Calculated properties

Task: estimate the DFT-PBEsol result for trigonal MgN₂Si (space group P3m1, trigonal).
Answer: calculated energy gap 1.53 eV
As measured, MgN2Si (wurtzite-type superstructure, orthorhombic, Pna21) has a band gap of 5.6 eV (powder, X-ray absorption and emission spectroscopy).

Q: What does DFT-HSE06 give for NaAlTe2 (space group I4/mcm)?
A: The calculated energy gap is 2.05 eV.

Task: estimate the DFT-PBEsol result for monoclinic Ca₃O₄Ta (space group P2/c, monoclinic) (remark: doubtful: a missing or small moment may come from starting with too little spin, or none).
Answer: calculated energy gap 0.00 eV

Task: estimate the DFT-HSE06 result for tetragonal AlBeInSe₄ (space group I4̄, tetragonal).
Answer: calculated energy gap 2.63 eV